Simulation summary

| crystal | symmetry | case | expt. | functional | mean atomic volume [Å³ per atom] |
|---|---|---|---|---|---|
| ScZrRhCu | F-43m | +0.75% biaxial strain in the (001) plane | - | HISS | 17.3 |
| SrZnCdF6 | P312 | -1% biaxial strain in the (0001) plane | - | DFT (PBEsol) | 15.2 |
| Sn2Pt3S2 | R-3m, rhombohedral | - | - | DFT (PBEsol) | 19.8 |
| Mg7S3SeTe3 | R3m, rhombohedral | - | - | hybrid DFT (HSE06) | 27.6 |
| AlB2-type hafnium diboride | P6/mmm, hexagonal | - | volume = 9.90 Å³/atom (diffraction) | DFT (PBEsol) | 9.7 |
| Al3As2Sb | I-4m2, tetragonal | at 4 GPa | - | DFT (r2SCAN) | 23.7 |
| Zn4SeTe3 | Amm2, orthorhombic | - | - | Stillinger-Weber (force field) | 26.9 |
| BAl4PSb4 | R3m, rhombohedral | - | - | DFT (PBEsol) | 25.0 |
| Y2Se3 | C2/m | -3% biaxial strain in the (001) plane | - | DFT (r2SCAN) | 27.8 |
| magnesium hafnate | R3c, rhombohedral | - | - | N12 | 11.0 |
| In4NAs2Sb | P3m1, trigonal | - | - | DFT (LDA) | 25.6 |
| CsAgPbF6 | P312 | - | - | DFT (PBEsol) | 22.3 |
| AlBa2AsO6 | Fm-3m, cubic | - | - | rSCAN | 11.8 |
| CoAgSe2 | C2/m, monoclinic | - | - | MACE-MPA-0+D3(BJ) (machine-learned potential) | 19.2 |
| ZrY2P3 | I4/mmm, tetragonal | +0.5% biaxial strain in the (001) plane | - | PET-OMat-S (machine-learned potential) | 21.3 |
| TiSi2-type Al2Ru | - | -1% biaxial strain in the (001) plane | - | PET-MAD-S 1.6 (machine-learned potential) | 13.6 |